Computed values

[r²SCAN] rhombohedral Li3AgCl4 [R3m, No. 160]: formation energy per atom = -1.69 eV/atom
[SCAN] orthorhombic Ag2PbS2Te [Imm2, No. 44] (remark: doubtful: it includes the strain energy of another functional's geometry): formation energy per atom = -0.11 eV/atom
[PBEsol] tetragonal NaN3 [P4/mmm, No. 123]: formation energy per atom = -0.09 eV/atom [measured: NaN3 (R-3m): formation enthalpy 21.71 kJ/mol (298 K)]
[PET-OMat-S (machine-learned potential)] rhombohedral BaZn2Ni [R3m, No. 160]: formation energy per atom = -0.20 eV/atom
[r²SCAN] hexagonal NaLiNb2O4 [P-6m2, No. 187], superlattice with 2/2 periodicity: formation energy per atom = -2.59 eV/atom
[SCAN+rVV10] trigonal LaCu2P2 [P-3m1, No. 164]: formation energy per atom = -0.78 eV/atom
[r²SCAN] cubic PtGe [P213, No. 198]: formation energy per atom = -0.27 eV/atom [measured: PtGe (Pnma): formation enthalpy -90.79 kJ/mol, or -0.4705 eV/atom (direct synthesis calorimetry)]
[r²SCAN] orthorhombic In3GaAl2As6 [Pmm2, No. 25]: formation energy per atom = -0.46 eV/atom
[SevenNet-0 (machine-learned potential)] trigonal PbHgS2 [P3m1, No. 156]: formation energy per atom = -0.27 eV/atom
[r2SCAN-L] LaHgHfP3 [P21/m] (remark: doubtful: it includes the strain energy of another functional's geometry): formation energy per atom = -0.90 eV/atom
[r²SCAN] PdSe2 [Pa-3]: formation energy per atom = -0.29 eV/atom
[PBEsol] tetragonal Y6AlSn [P4/mmm, No. 123]: formation energy per atom = -0.34 eV/atom
[optB88-vdW] CsPbBr3 [I4/mcm]: formation energy per atom = -1.61 eV/atom
[WC] trigonal Ta3TiN2 [P3m1, No. 156] (remark: doubtful: it includes the strain energy of another functional's geometry): formation energy per atom = -1.10 eV/atom
[HSE06] MgGeP2O8 [C2/m]: formation energy per atom = -2.34 eV/atom
[SG4] tetragonal BaAuZn2Sn [I4mm, No. 107]: formation energy per atom = -0.45 eV/atom
[r2SCAN+SOC] RbK2WS4 [I-42m]: formation energy per atom = -1.14 eV/atom
[MACE-MPA-0 (machine-learned potential)] tetragonal PdCuSi2 [P4/mmm, No. 123]: formation energy per atom = -0.02 eV/atom
[HSE06] tetragonal Sr4SSe3 [P4/mmm, No. 123]: formation energy per atom = -2.27 eV/atom
[TM] LaPdAs2 [R-3m]: formation energy per atom = -0.88 eV/atom
[HSE06] rhombohedral TaW2N3 [R32, No. 155] (remark: doubtful: it includes the strain energy of another functional's geometry): formation energy per atom = -0.47 eV/atom
[PBEsol] rhombohedral ZrSH2 [R3m, No. 160]: formation energy per atom = -1.02 eV/atom
[LDA] orthorhombic PtCu2Al4 [Cmmm, No. 65]: formation energy per atom = -0.48 eV/atom
[TM] hexagonal SrIn2Ag3 [P6/mmm, No. 191] (remark: doubtful: it includes the strain energy of another functional's geometry): formation energy per atom = -0.21 eV/atom
[mBEEF] cubic Ba2ZrTaO6 [Fm-3m, No. 225]: formation energy per atom = -3.34 eV/atom
[HSE06] monoclinic NbV2Mo3 [C2/m, No. 12]: formation energy per atom = -0.08 eV/atom
[optB86b-vdW] orthorhombic Mg3Ni4Pd2Sb3 [Imm2, No. 44]: formation energy per atom = -0.34 eV/atom
[SevenNet-l3i5 (machine-learned potential)] tetragonal Au4BP [P4/mmm, No. 123]: formation energy per atom = 0.43 eV/atom
[r²SCAN] cubic SrMgLa2 [Fm-3m, No. 225]: formation energy per atom = 0.09 eV/atom
[PET-OMAD-S (machine-learned potential)] tetragonal SnGeSi4 [I-4m2, No. 119]: formation energy per atom = 0.08 eV/atom
[HSE06] Ga3AlAsSbP2 [Pmm2]: formation energy per atom = -0.43 eV/atom
[MACE-MPA-0 (machine-learned potential)] tetragonal GdSnS [P4/nmm, No. 129]: formation energy per atom = -1.08 eV/atom